{"formula": "interface between WZr and a-Al₂O₃", "xc": "r²SCAN with HSE06 band edges", "remark": "a learned potential made the glass; doubtful", "Schottky barrier to the valence band [eV]": 4.66}
{"formula": "AlₓGa₁₋ₓP (x = 0.75)/AlAs₁₋ₓPₓ (x = 0.1875) heterostructure on a (001) GaAs substrate", "xc": "HSE06 with spin–orbit coupling", "conduction band offset ΔEc (positive if lower in Al₀.₇₅Ga₀.₂₅P) [eV]": 0.223, "valence band offset ΔEv (positive if lower in AlAs₀.₈₁₂₅P₀.₁₈₇₅) [eV]": -0.112, "calculated energy gap of Al₀.₇₅Ga₀.₂₅P [eV]": 1.85, "calculated energy gap of AlAs₀.₈₁₂₅P₀.₁₈₇₅ [eV]": 1.96}
{"formula": "WSSe/ZrS₂ heterobilayer", "xc": "r²SCAN+rVV10 with HSE06 band edges", "conduction band offset ΔEc (positive if lower in ZrS₂) [eV]": 1.63}
{"formula": "trigonal Nd₂O₂S(0001)/cubic Si(111) junction, fit 4", "xc": "r²SCAN+rVV10 with HSE06 band edges", "remark": "4f levels left out", "valence band offset ΔEv (positive if lower in Si) [eV]": -1.76, "conduction band offset ΔEc (positive if lower in Si) [eV]": 1.02}
{"formula": "cubic CsPbCl₃(110)/cubic Ge(110) junction, fit 2", "xc": "r²SCAN+rVV10 with HSE06 band edges", "valence band offset ΔEv (positive if lower in Ge) [eV]": -1.00, "conduction band offset ΔEc (positive if lower in Ge) [eV]": -0.120}
{"formula": "Pd on amorphous HfSiO4", "xc": "r²SCAN with HSE06 band edges", "remark": "a learned potential made the glass; doubtful", "Schottky barrier to the valence band [eV]": 3.43}
{"formula": "ScOBr on Mo0.25W0.75Se2", "xc": "r²SCAN+rVV10 with HSE06 band edges", "conduction band offset ΔEc (positive if lower in Mo₀.₂₅W₀.₇₅Se₂) [eV]": 0.278}
{"formula": "cubic InSb(110)/α-CdP₂(010) stack", "xc": "r²SCAN+rVV10", "separation work [J/m²]": 0.444, "shortest interatomic distance across the interface [Å]": 2.64, "interface dipole Δ [eV]": 0.153}
{"formula": "F-43m InSb(100) on P-3m1 Pr2O3(0001)", "xc": "r²SCAN+rVV10 with HSE06 band edges", "remark": "4f levels left out", "valence band offset ΔEv (positive if lower in Pr₂O₃) [eV]": 2.85, "conduction band offset ΔEc (positive if lower in Pr₂O₃) [eV]": -2.26}
{"formula": "P-3m1 Ta2C(01-11) on I41/amd ZrSiO4(110)", "xc": "r²SCAN+rVV10 with HSE06 band edges", "remark": "this method failed a lab check: a barrier's change between two metals on one substrate", "Schottky barrier to the conduction band [eV]": 1.47, "Schottky barrier to the valence band [eV]": 5.02}
{"formula": "FeN", "sg": "F4̄3m", "observed": "FeN (P63/mmc): bulk modulus 198 GPa (synchrotron powder XRD in a diamond anvil cell)", "xc": "DFT (r2SCAN)", "bulk modulus K [GPa]": 168}
{"formula": "Ni6GaTe2", "sg": "I4mm", "xc": "DFT (r2SCAN)", "bulk modulus K [GPa]": 124}
{"formula": "Im-3m Ta(110) on Fm-3m BaO(100)", "xc": "r²SCAN+rVV10 with HSE06 band edges", "remark": "this method failed a lab check: a barrier's change between two metals on one substrate", "Schottky barrier to the conduction band [eV]": 0.0674, "Schottky barrier to the valence band [eV]": 3.16}
{"formula": "β-Al0.25In0.25Ga1.5O3/β-Al0.5Ga1.5O3 on β-Ga2O3(001)", "xc": "a dielectric-dependent hybrid with spin–orbit coupling", "remark": "this method failed a lab check: barrier for holes", "valence band offset ΔEv (positive if lower in β-Al₀.₅Ga₁.₅O₃) [eV]": 0.00797}
{"formula": "orthorhombic GeSe(001)/trigonal CaMg₂As₂(0001) stack", "xc": "r²SCAN+rVV10", "separation work [J/m²]": 0.524, "shortest interatomic distance across the interface [Å]": 2.56, "interface dipole Δ [eV]": 0.926}
{"formula": "cubic ZrIr₃(110)/B2 TiTc(110) stack", "xc": "r²SCAN+rVV10", "separation work [J/m²]": 5.44, "shortest interatomic distance across the interface [Å]": 2.42, "interfacial contact potential [eV]": 0.201}
{"formula": "R3m MoS2(0001) on Cmc21 Mg2PN3(100)", "xc": "r²SCAN+rVV10", "separation work [J/m²]": 0.481, "shortest interatomic distance across the interface [Å]": 2.77, "interface dipole Δ [eV]": 0.845}
{"formula": "YSi in contact with CdSe(0001)", "xc": "r²SCAN with HSE06 band edges", "remark": "this method failed a lab check: a barrier's change between two contacts on one III–V crystal; this method failed a lab check: a barrier's change between two nitrides or other such compounds on Si or Ge", "Schottky barrier to the conduction band [eV]": -1.03, "Schottky barrier to the valence band [eV]": 2.44}
{"formula": "Pm-3m MgAu(110) on Cmc21 Sr2Nb2O7(010)", "xc": "r²SCAN+rVV10", "remark": "this method failed a lab check: work of separation", "separation work [J/m²]": 0.858}
{"formula": "tetragonal MoSi₂(001)/antifluorite Li₂O(111) stack, fit 2", "xc": "r²SCAN+rVV10", "shortest interatomic distance across the interface [Å]": 1.69, "interface dipole Δ [eV]": 1.87}
{"formula": "fcc Al(111)/cubic ErNiSb(110) stack, fit 2", "xc": "r²SCAN+rVV10", "remark": "this method failed a lab check: work of separation", "separation work [J/m²]": 1.86}
{"formula": "Fd-3m La2Hf2O7(110) on P213 FeSi(110)", "xc": "r²SCAN+rVV10", "separation work [J/m²]": 1.08, "shortest interatomic distance across the interface [Å]": 1.70, "interface dipole Δ [eV]": -2.22}
{"formula": "ZnTiO₃(101̄4) (ilmenite type)/Rh(111) interface", "xc": "r²SCAN+rVV10", "remark": "this method failed a lab check: a work of adhesion's change between two substrates", "ideal work of separation (W_sep) [J/m²]": 1.36, "effective work of adhesion min(W_sep, 2γ_metal) [J/m²]": 1.36, "contact angle [°]": 119}
{"formula": "Fd-3m Bi2Ru2O7(111) on P4/mmm TiAl(101)", "xc": "r²SCAN+rVV10", "separation work [J/m²]": 4.46, "shortest interatomic distance across the interface [Å]": 1.75, "interfacial contact potential [eV]": 0.656}